First-principles data

Hf$_{2}$TiVN$_{4}$ (P2/m, No. 10) by PBEsol => D(E) averaged from about 0.4 eV below to about 0.4 eV above E$_{F}$ 0.367 states/eV per atom, largest on-site spin moment 1.224 μ_B
Ta$_{6}$CN$_{2}$ (P$\bar{3}$1m, No. 162), neutral vacant Ta site, 27-atom simulation cell, with respect to the elemental phases by PBEsol (remark: doubtful: it includes the strain energy of another functional's geometry) => defect formation enthalpy ΔH$_{f}$ 4.00 eV
OsFe$_{2}$NiB$_{4}$ (Pm, No. 6) by PBE => density 9.773 g cm⁻³, average nearest-neighbor distance 1.976 Å, a-axis lattice constant 4.063 Å, b-axis length 2.961 Å, lattice constant c 5.703 Å, interaxial angle β in the conventional cell 90.78 °
B1 PbSe, (001) facet, slab thickness = 15.5 Å by optB88-vdW => electron affinity χ 3.91 eV; vs observed: PbSe (Fm-3m): electron affinity = 4.2 eV
HfSeTe (P2/m, No. 10), sheet, thickness 1 layer by PBE+D3(BJ) => heat of formation -0.95 eV per atom
CoNiTe4 (P-3m1) by MACE-MPA-0 (machine-learned potential) => cell volume per atom 23.4 A^3/atom
Sr2ZrTiO6 (Fm-3m) by rigid-ion Morse (force field) => cell volume per atom 13.1 A^3/atom
VO2(B) (C2/m), (001) surface, 12.3 Å film by r2SCAN+D3(BJ)-ATM => total magnetic moment per atom 0.33 μB per atom
CoNiSnSi (P4mm), (110) surface, 9.1 Å film by PBEsol => D(E) averaged from about 0.2 eV below to about 0.2 eV above E$_{F}$ 0.693 states/eV per atom
In$_{3}$AlP$_{3}$As (P3m1, No. 156), Si atom occupying a P lattice site (next to 1 Al and 3 In), with 16.7% silicon by PBEsol => theoretical energy gap between occupied and unoccupied states 0.000 eV
AlAs (I-4m2), under +1.5% of biaxial strain in the (001) plane by PBE0 => theoretical largest eigenvalue gap in the neighborhood of the Fermi level 2.665 eV, theoretical energy gap between occupied and unoccupied states 2.665 eV; vs observed: unstrained AlAs (F-43m): band gap = 2.16 eV
cubic BAs (F$\bar{4}$3m, No. 216), (110) facet, slab thickness = 13.5 Å by PBE => electron affinity χ 4.54 eV
HfNb$_{3}$C$_{4}$ (R$\bar{3}$m, No. 166), neutral native C interstitial, 32-atom simulation cell, with respect to the elemental phases by PBEsol => defect formation enthalpy ΔH$_{f}$ 4.53 eV
As$_{2}$Te$_{3}$ (C2/m, No. 12) by PBE+D3(BJ) => cell volume per atom 27.2 A^3/atom; vs observed: volume = 28.25 Å³/atom (diffraction)
Bi2Sb2Se3Te3 (Cm) by PBE+D3(BJ) => cell volume per atom 29.8 A^3/atom
ZrTiSi$_{4}$ (F222, No. 22), (110) facet, slab thickness = 8.6 Å by PBE => surface energy 1.98 J/m^2
monoclinic InSe, sheet, 4-layer slab by r²SCAN => effective mass of electrons 0.31 m_0
Ta$_{3}$Nb$_{3}$W$_{2}$ (Pmmm, No. 47) by SCAN => D(E) averaged from about 0.4 eV below to about 0.4 eV above E$_{F}$ 1.075 states/eV per atom
PdNiGe2 (Pmn21), (100) surface, 3.6 Å film by PBE => surface energy 0.99 J/m^2
InPS$_{4}$ (I$\bar{4}$, No. 82), neutral vacant In site, 30 atoms per supercell by HSE06@PBE => theoretical largest eigenvalue gap in the neighborhood of the Fermi level 1.226 eV, theoretical energy gap between occupied and unoccupied states 0.864 eV, total spin magnetic moment of the cell 1 μ_B, largest on-site spin moment 0.203 μ_B; vs observed: undoped InPS4 (I-4): band gap = 3.44 eV
MgGeN$_{2}$ (P3m1, No. 156), (11$\bar{2}$0) facet, slab thickness = 9.6 Å by PBEsol+D3 => electron affinity χ 3.91 eV
HfTi$_{2}$N$_{3}$ (P$\bar{3}$m1, No. 164), (10$\bar{1}$0) facet, slab thickness = 8.0 Å by PBE => D(E) averaged from about 0.2 eV below to about 0.2 eV above E$_{F}$ 0.518 states/eV per atom
GaAl$_{4}$Sb$_{5}$ (Imm2, No. 44) by PBEsol => a-axis lattice constant 4.360 Å, b-axis length 21.77 Å, lattice constant c 6.151 Å, density 4.473 g cm⁻³, average nearest-neighbor distance 2.662 Å, shortest interatomic distance 2.651 Å
h-MgO (P6$_{3}$/mmc, No. 194), (11$\bar{2}$0) facet, slab thickness = 5.3 Å by LDA (remark: doubtful: it includes the strain energy of another functional's geometry) => surface energy 1.50 J/m^2; vs observed: MgO (Fm-3m): surface energy = 1.2 J/m² (experimental)